Calculated properties

Calculations on Ba2BN2F in Pnma, #62 with r²SCAN yield a first-order pressure coefficient of the electronic gap of 16.8 meV/GPa, a theoretical slope of Eg versus the natural logarithm of volume of -1.03 eV, a theoretical logarithmic volume derivative of the minimum direct bandgap of -1.03 eV and a bulk modulus (K) of 61.4 GPa. With r²SCAN+U, we obtain for Li8Mn2Pa2O11 in P1, #1 a first-order pressure coefficient of the electronic gap of -12.2 meV/GPa, a theoretical slope of Eg versus the natural logarithm of volume of 0.86 eV, a theoretical logarithmic volume derivative of the minimum direct bandgap of 0.58 eV, a log-log slope of magnetic moment versus volume of 0.03 and a bulk modulus (K) of 70.7 GPa. Calculations on orthorhombic Cu2MnGeSe4 with r²SCAN yield a first-order pressure coefficient of the electronic gap of 51.1 meV/GPa, a theoretical slope of Eg versus the natural logarithm of volume of -3.25 eV, a theoretical logarithmic volume derivative of the minimum direct bandgap of -3.25 eV, a log-log slope of magnetic moment versus volume of 0.10 and a bulk modulus (K) of 63.7 GPa. Measurements on ThOS (P4/nmm) find a bulk modulus of 201 GPa. With r²SCAN, we obtain for ThOS in P4/nmm, #129 a first-order pressure coefficient of the electronic gap of -23.5 meV/GPa, a theoretical slope of Eg versus the natural logarithm of volume of 3.36 eV, a theoretical logarithmic volume derivative of the minimum direct bandgap of 3.36 eV and a bulk modulus (K) of 143 GPa. Calculations on C4H4N2NiO10V4 in Cmcm, #63 with r²SCAN+rVV10 yield a first-order pressure coefficient of the electronic gap of -6.6 meV/GPa, a theoretical slope of Eg versus the natural logarithm of volume of 0.44 eV, a theoretical logarithmic volume derivative of the minimum direct bandgap of -0.14 eV, a log-log slope of magnetic moment versus volume of 0.12 and a bulk modulus (K) of 66.9 GPa. With r²SCAN+rVV10, we obtain for NH4CdPO4·H2O in Pnma, #62 a first-order pressure coefficient of the electronic gap of 72.2 meV/GPa, a theoretical slope of Eg versus the natural logarithm of volume of -3.58 eV, a theoretical logarithmic volume derivative of the minimum direct bandgap of -3.71 eV and a bulk modulus (K) of 49.6 GPa. With r²SCAN+rVV10, we obtain for ZnMnTeSe in R3m, #160 a first-order pressure coefficient of the electronic gap of -38.8 meV/GPa, a theoretical slope of Eg versus the natural logarithm of volume of 2.05 eV, a theoretical logarithmic volume derivative of the minimum direct bandgap of 1.41 eV, a log-log slope of magnetic moment versus volume of 0.17 and a bulk modulus (K) of 52.9 GPa. Calculations on SrTa2S6 in C2/m with r²SCAN+rVV10 yield a first-order pressure coefficient of the electronic gap of -57.0 meV/GPa, a theoretical slope of Eg versus the natural logarithm of volume of 2.63 eV, a theoretical logarithmic volume derivative of the minimum direct bandgap of 1.86 eV and a bulk modulus (K) of 46.0 GPa. Calculations on BaGe7P12 in R-3, #148 with r²SCAN yield a first-order pressure coefficient of the electronic gap of 14.7 meV/GPa, a theoretical slope of Eg versus the natural logarithm of volume of -0.73 eV, a theoretical logarithmic volume derivative of the minimum direct bandgap of -0.60 eV and a bulk modulus (K) of 49.8 GPa. When WO3 (P21/c) is measured, the bulk modulus is 27 GPa. Calculations on WO3 in P4/nmm with r²SCAN yield a first-order pressure coefficient of the electronic gap of 5.1 meV/GPa, a theoretical slope of Eg versus the natural logarithm of volume of -0.77 eV, a theoretical logarithmic volume derivative of the minimum direct bandgap of -0.88 eV and a bulk modulus (K) of 150 GPa. With r²SCAN, we obtain for BaErCuS3 in Cmcm, #63 (remark: 4f levels left out) a first-order pressure coefficient of the electronic gap of -15.0 meV/GPa, a theoretical slope of Eg versus the natural logarithm of volume of 0.91 eV, a theoretical logarithmic volume derivative of the minimum direct bandgap of 0.08 eV and a bulk modulus (K) of 60.3 GPa. With r²SCAN, we obtain for BaHf(AsO4)2 in C2/m, #12 a first-order pressure coefficient of the electronic gap of 31.3 meV/GPa, a theoretical slope of Eg versus the natural logarithm of volume of -1.37 eV and a bulk modulus (K) of 43.8 GPa. With r²SCAN, we obtain for RbPdF5 in Imma, #74 a first-order pressure coefficient of the electronic gap of 20.2 meV/GPa, a theoretical slope of Eg versus the natural logarithm of volume of -0.58 eV, a theoretical logarithmic volume derivative of the minimum direct bandgap of -0.58 eV and a bulk modulus (K) of 28.5 GPa. With r²SCAN+rVV10, we obtain for C11H11NO3 in P-1, #2 a first-order pressure coefficient of the electronic gap of -59.7 meV/GPa, a theoretical slope of Eg versus the natural logarithm of volume of 0.75 eV, a theoretical logarithmic volume derivative of the minimum direct bandgap of 0.92 eV and a bulk modulus (K) of 12.5 GPa. With r²SCAN, we obtain for LiAl2PN4 in I-42m a first-order pressure coefficient of the electronic gap of 2.0 meV/GPa, a theoretical slope of Eg versus the natural logarithm of volume of -0.38 eV, a theoretical logarithmic volume derivative of the minimum direct bandgap of 0.64 eV and a bulk modulus (K) of 188 GPa. Calculations on Ca2Fe(BO3)2 in P-1, #2 with r²SCAN+U yield a first-order pressure coefficient of the electronic gap of -15.8 meV/GPa, a theoretical slope of Eg versus the natural logarithm of volume of 1.70 eV, a theoretical logarithmic volume derivative of the minimum direct bandgap of 1.76 eV, a log-log slope of magnetic moment versus volume of 0.01 and a bulk modulus (K) of 107 GPa. Calculations on BaRh2Si9 in C2/c, #15 with r²SCAN yield a first-order pressure coefficient of the electronic gap of -1.1 meV/GPa, a theoretical slope of Eg versus the natural logarithm of volume of 0.13 eV, a theoretical logarithmic volume derivative of the minimum direct bandgap of -1.14 eV and a bulk modulus (K) of 119 GPa. With r²SCAN+rVV10, we obtain for C6H6CdN4O4 in P-1 a first-order pressure coefficient of the electronic gap of -71.5 meV/GPa, a theoretical slope of Eg versus the natural logarithm of volume of 1.15 eV, a theoretical logarithmic volume derivative of the minimum direct bandgap of 1.15 eV and a bulk modulus (K) of 16.1 GPa. Calculations on C4H11ClSi in Pna21, #33 with r²SCAN+rVV10 yield a first-order pressure coefficient of the electronic gap of 62.3 meV/GPa, a theoretical slope of Eg versus the natural logarithm of volume of -0.51 eV, a theoretical logarithmic volume derivative of the minimum direct bandgap of -0.35 eV and a bulk modulus (K) of 8.2 GPa. With r²SCAN, we obtain for Rb3NaV2O7 in C2/m, #12 a first-order pressure coefficient of the electronic gap of 18.4 meV/GPa, a theoretical slope of Eg versus the natural logarithm of volume of -0.62 eV, a theoretical logarithmic volume derivative of the minimum direct bandgap of -0.59 eV and a bulk modulus (K) of 33.6 GPa. With r²SCAN, we obtain for CdPt3O6 in Cmmm, #65 a first-order pressure coefficient of the electronic gap of 12.8 meV/GPa, a theoretical slope of Eg versus the natural logarithm of volume of -2.79 eV, a theoretical logarithmic volume derivative of the minimum direct bandgap of -2.75 eV and a bulk modulus (K) of 218 GPa. Calculations on Na6H5F in C2/m with r²SCAN yield a first-order pressure coefficient of the electronic gap of 103 meV/GPa, a theoretical slope of Eg versus the natural logarithm of volume of -2.88 eV, a theoretical logarithmic volume derivative of the minimum direct bandgap of -2.28 eV and a bulk modulus (K) of 28.0 GPa. In experiments on Zn2GeO4 (R-3), the bulk modulus is 117.8 GPa (powder, 295 K, synchrotron X-ray diffraction in a diamond anvil cell). Calculations on willemite-type Zn2GeO4 with r²SCAN yield a first-order pressure coefficient of the electronic gap of 30.0 meV/GPa, a theoretical slope of Eg versus the natural logarithm of volume of -3.65 eV, a theoretical logarithmic volume derivative of the minimum direct bandgap of -3.65 eV and a bulk modulus (K) of 122 GPa. With r²SCAN+rVV10, we obtain for Ba2CrS4 in Pnma, #62 a first-order pressure coefficient of the electronic gap of -51.5 meV/GPa, a theoretical slope of Eg versus the natural logarithm of volume of 2.09 eV, a log-log slope of magnetic moment versus volume of 0.18 and a bulk modulus (K) of 40.6 GPa. With r²SCAN+rVV10, we obtain for Cs2Ge2S5 in C2/c, #15 a first-order pressure coefficient of the electronic gap of 66.1 meV/GPa, a theoretical slope of Eg versus the natural logarithm of volume of -0.98 eV, a theoretical logarithmic volume derivative of the minimum direct bandgap of -0.93 eV and a bulk modulus (K) of 14.8 GPa. With r²SCAN, we obtain for La2HfSe5 in Pnma, #62 a first-order pressure coefficient of the electronic gap of -6.3 meV/GPa, a theoretical slope of Eg versus the natural logarithm of volume of 0.41 eV, a theoretical logarithmic volume derivative of the minimum direct bandgap of 0.41 eV and a bulk modulus (K) of 65.8 GPa. Calculations on MgFeO3 in R-3, #148 with r²SCAN+U yield a first-order pressure coefficient of the electronic gap of 11.4 meV/GPa, a theoretical slope of Eg versus the natural logarithm of volume of -1.87 eV, a theoretical logarithmic volume derivative of the minimum direct bandgap of -1.94 eV, a log-log slope of magnetic moment versus volume of 0.26 and a bulk modulus (K) of 164 GPa. Calculations on RbHo2Cu3S5 in Cmcm with r²SCAN (remark: 4f levels left out) yield a first-order pressure coefficient of the electronic gap of -34.7 meV/GPa, a theoretical slope of Eg versus the natural logarithm of volume of 2.09 eV, a theoretical logarithmic volume derivative of the minimum direct bandgap of 0.04 eV and a bulk modulus (K) of 60.3 GPa. With r²SCAN+rVV10, we obtain for C11H12ClN3S2 in P-1 a first-order pressure coefficient of the electronic gap of -85.5 meV/GPa, a theoretical slope of Eg versus the natural logarithm of volume of 0.98 eV, a theoretical logarithmic volume derivative of the minimum direct bandgap of 0.77 eV and a bulk modulus (K) of 11.5 GPa. Calculations on Eu4OI6 in P63mc, #186 with r²SCAN+rVV10 yield a first-order pressure coefficient of the electronic gap of -57.7 meV/GPa, a theoretical slope of Eg versus the natural logarithm of volume of 1.78 eV, a theoretical logarithmic volume derivative of the minimum direct bandgap of 1.75 eV, a log-log slope of magnetic moment versus volume of 0.00 and a bulk modulus (K) of 30.8 GPa. Calculations on NaLa(SO4)2 in P-1 with r²SCAN yield a first-order pressure coefficient of the electronic gap of 98.9 meV/GPa, a theoretical slope of Eg versus the natural logarithm of volume of -6.45 eV, a theoretical logarithmic volume derivative of the minimum direct bandgap of -6.43 eV and a bulk modulus (K) of 65.2 GPa. Calculations on SmOF in Pnma with r²SCAN (remark: 4f levels left out) yield a first-order pressure coefficient of the electronic gap of 11.4 meV/GPa, a theoretical slope of Eg versus the natural logarithm of volume of -1.51 eV, a theoretical logarithmic volume derivative of the minimum direct bandgap of -2.41 eV and a bulk modulus (K) of 133 GPa.